Simulation summary

In the lab, unstrained ZrO2 (monoclinic, P21/c) shows a smallest direct gap of 5.3 eV (electron energy loss spectroscopy). With GW (G0W0 from HSE06), we obtain for monoclinic zirconia in No. 14 (uniaxial strain ∥ [010]: -3.6%, transverse dimensions constant) a calculated E_g^dir of 6.232 eV.
Calculations on Sc2InAl3N6 in P-3m1 (+0.8% biaxial strain in the (0001) plane) with WC yield a calculated E_g^dir of 1.935 eV.
Calculations on rhombohedral Ca2PtSe in No. 166 (using the Ba2PtSe cell parameters) with vdW-DF-cx yield a calculated E_g^dir of 0.967 eV.
Calculations on LaGaSe2 in P21 (+1% biaxial strain in the (001) plane) with B1WC yield a calculated E_g^dir of 1.479 eV.
Calculations on monoclinic Ba2CaMgZn2Se6 in No. 12 with WC yield a calculated E_g^dir of 2.020 eV.
With M08-HX, we obtain for triclinic Be2Al2Si2P5N in No. 1 (-1.2% [100] uniaxial strain) a calculated E_g^dir of 4.153 eV.
With evGW0@r2SCAN, we obtain for layered perovskite NaLaTiO4 a calculated E_g^dir of 5.355 eV.
Calculations on tetragonal Sr3AsIBr2 in No. 123 with HSE06 yield a calculated E_g^dir of 2.042 eV, a directionally averaged hole effective mass (harmonic mean) of 0.396 m_0, a G_Hill of 18.65 GPa, a VRH-averaged elastic modulus E of 46.20 GPa, an elastic stiffness constant C11 of 68.45 GPa and an elastic stiffness constant C12 of 7.64 GPa.